formula  space group  system  theory  net magnetization [μ_B/atom]  measured
Ba2ZrMoO6  Fm-3m  -  PW91  0.08  -
orthorhombic K2OsCl4Br2  Imm2  under 2 GPa pressure  PBE  0.22  -
NiAs-type CrTe  P63/mmc  -  HSE06  2.00  saturation moment per atom = 1.23 μB (B8_1 (NiAs type), given as 2S)
monoclinic NaFeO2  C2/m  -  WC+U  0.00  NaFeO2 (R-3m): saturation moment per atom = 1.25 μB (in a saturating field, pulsed-field magnetization to 25 T)
orthorhombic FeTaS4  Cmmm  (001) biaxial strain, ε = +1%  LDA  0.00  -
rhombohedral Ni6MnO8  R-3m  (0001) biaxial strain, ε = +1%  PBEsol+U  0.20  -
O3-KCrS2  -  -3.6% biaxial strain parallel to (0001), zero out-of-plane strain  PBEsol  0.75  -
tetragonal HfVN2  P4/mmm  at the lattice parameters of HfNbN2  LAK  0.56  -
Fe3Co2Ni7  Pmmm  -  PBE  1.30  -
L12 FeNi3  Pm-3m  +1% uniaxial strain along [111]  PBE  1.19  unstrained FeNi3 (Cu3Au type, Pm-3m): saturation moment per atom = 1.2 μB (ordered, approximate)
orthorhombic ZnMnTe2  Pmmm  (010) biaxial strain, ε = +0.75%  optB88-vdW  0.00  -
Heusler Co2FeSi  -  -  r2SCAN  1.50  saturation moment per atom = 1.5 μB (Heusler L2_1, low temperature magnetometry)
cubic SrRuO3  Pm-3m  -  PBEsol  0.28  SrRuO3 (GdFeO3-type orthorhombic perovskite, Pnma): saturation moment per atom = 0.32 μB (approximate)
rhombohedral NiMn3O7  R-3  -  r2SCAN  0.64  -
monoclinic In2Mn4O9  C2/m  -  r2SCAN  1.00  -
cubic Ni  Fm-3m  under 3 GPa pressure  r2SCAN  0.72  Ni (fcc, Fm-3m) at ambient pressure: saturation moment per atom = 0.61 μB (0 K)
Ni2OSBr2  Pmm2  -  r2SCAN+rVV10  0.33  -
VSnAs2Cl2  P2/m  at 0.5 GPa  r2SCAN+rVV10  0.24  -
rhombohedral Li8MnO6  R-3  -  r2SCAN  0.20  -
trigonal BeCu3O4  P3m1  -  PBEsol  0.02  -
Ba2VNbO6  P4/mmm  -  MS2  0.18  -
Cu3ZnV8O16  C2  -  PBE+U  0.04  -
rhombohedral NiO  R-3m  (0001) biaxial strain, ε = +2%  BLYP  0.00  -
orthorhombic Co2SiO5  Cmc21  -  PBE+U  0.00  -